{"formula": "ordered FeSe0.5Te0.5", "sg": "P-6m2", "xc": "GGA-PBEsol", "formation energy [eV/atom]": -0.03}
{"formula": "L10 NiCu", "xc": "LDA", "remark": "doubtful: it includes the strain energy of another functional's geometry", "formation energy [eV/atom]": 0.07}
{"formula": "ordered In0.2Ga0.8Sb", "sg": "R3m", "xc": "PBE+D3(BJ)", "remark": "doubtful: it includes the strain energy of another functional's geometry", "formation energy [eV/atom]": -0.09}
{"formula": "ordered Cd0.5Zn0.5Te", "sg": "I-42d", "xc": "PET-OMAD-S (machine-learned potential)", "formation energy [eV/atom]": -0.39}
{"formula": "Hf2CoAuSn2", "sg": "R3m", "xc": "LDA", "remark": "doubtful: it includes the strain energy of another functional's geometry", "formation energy [eV/atom]": -0.57}
{"formula": "LuGaB4", "sg": "Cmmm", "xc": "r²SCAN", "formation energy [eV/atom]": -0.31}
{"formula": "niobium diarsenide", "sg": "I4/mmm", "xc": "GGA-PBEsol", "formation energy [eV/atom]": -0.47}
{"formula": "NaH4PO5", "sg": "P21/m", "xc": "GGA-PBE", "remark": "doubtful: it includes the strain energy of another functional's geometry", "formation energy [eV/atom]": -1.58, "experimental value": "NaH4PO5 (Pna21): formation enthalpy -1.727 eV/atom (298 K)"}
{"formula": "AlCu", "sg": "Pmmn", "xc": "PBE+D3(BJ)", "remark": "doubtful: it includes the strain energy of another functional's geometry", "formation energy [eV/atom]": -0.14, "experimental value": "AlCu (C2/m): formation enthalpy -9.8 kcal/mol, or -0.212 eV/atom (298 K)"}
{"formula": "B3PAsSb", "sg": "P3m1", "xc": "LDA", "formation energy [eV/atom]": 0.08}
{"formula": "MnFePtNi9", "sg": "Amm2", "xc": "SCAN", "remark": "doubtful: it includes the strain energy of another functional's geometry", "formation energy [eV/atom]": -0.15}
{"formula": "Ti4InC2Sb", "sg": "P-6m2", "xc": "PET-MAD-S 1.6 (machine-learned potential)", "formation energy [eV/atom]": -0.83}
{"formula": "Au2Cu2In3Sn", "sg": "P3m1", "xc": "revPBE+D3(BJ)", "remark": "doubtful: it includes the strain energy of another functional's geometry", "formation energy [eV/atom]": -0.03}
{"formula": "ZrCuSiP", "sg": "P4/nmm", "xc": "GGA-PBEsol", "formation energy [eV/atom]": -0.82}
{"formula": "Al2Ga6Te3Se3S2", "sg": "Pm", "xc": "r2SCAN+D3(BJ)", "formation energy [eV/atom]": -0.60}
{"formula": "InGaSeTe", "sg": "R3m", "case": "isolated sheet, layer number N = 1", "xc": "PBE+D3", "remark": "doubtful: it includes the strain energy of another functional's geometry", "formation energy [eV/atom]": -0.32}
{"formula": "Sb2SeTe2", "sg": "R3m", "case": "isolated sheet, layer number N = 1", "xc": "LDA", "remark": "doubtful: it includes the strain energy of another functional's geometry", "formation energy [eV/atom]": -0.08}
{"formula": "ordered K0.8Na0.2Cl", "sg": "R-3m", "xc": "WC", "formation energy [eV/atom]": -2.12}
{"formula": "Ti2CO", "sg": "R-3m", "xc": "RPBE", "remark": "doubtful: it includes the strain energy of another functional's geometry", "formation energy [eV/atom]": -1.74}
{"formula": "AlB2-type ThAl2", "xc": "BLYP", "remark": "doubtful: it includes the strain energy of another functional's geometry", "formation energy [eV/atom]": -0.53, "experimental value": "formation enthalpy -140 kJ/mol (298 K, direct synthesis calorimetry)"}
{"formula": "Zn3Ga2GeO8", "sg": "Cm", "xc": "SevenNet-0 (machine-learned potential)", "formation energy [eV/atom]": -1.61}
{"formula": "scheelite-type barium tungstate", "sg": "I4_1/a", "xc": "WC", "remark": "doubtful: it includes the strain energy of another functional's geometry", "formation energy [eV/atom]": -2.67, "experimental value": "formation enthalpy -402 kcal/mol, or -2.91 eV/atom (298 K)"}
{"formula": "Mg2SnSiN4", "sg": "P21", "xc": "GGA-PBEsol", "formation energy [eV/atom]": -0.83}
{"formula": "LiSe", "sg": "P6_3/mmc", "xc": "PET-OMat-S (machine-learned potential)", "formation energy [eV/atom]": -0.90}
{"formula": "AlPO4", "sg": "P21", "xc": "GGA-PBEsol", "remark": "doubtful: it includes the strain energy of another functional's geometry", "formation energy [eV/atom]": -2.72, "experimental value": "AlPO4 (phase not stated): formation enthalpy -1733.8 kJ/mol (single crystal, 298 K)"}
{"formula": "ordered Sc0.5In0.5N", "sg": "P2/m", "xc": "GGA-PBEsol", "formation energy [eV/atom]": -0.93}
{"formula": "HfTiCl8", "sg": "P2", "xc": "PET-MAD-S 1.6+D3(BJ) (machine-learned potential)", "formation energy [eV/atom]": -2.02}
{"formula": "Pd4ZrSi", "sg": "P-6", "xc": "r²SCAN", "formation energy [eV/atom]": -0.63}
{"formula": "In2SiS", "sg": "R3m", "xc": "PET-OMAD-S (machine-learned potential)", "formation energy [eV/atom]": -0.09}
{"formula": "TiMoNH", "sg": "R3m", "xc": "PET-OMat-S (machine-learned potential)", "formation energy [eV/atom]": -0.74}
{"formula": "Ca6Ge2SO", "sg": "C2/m", "xc": "GGA-PBEsol", "formation energy [eV/atom]": -1.35}
{"formula": "Zn4Sn2SiGeO12", "sg": "R3", "xc": "GGA-PBE", "formation energy [eV/atom]": -1.60}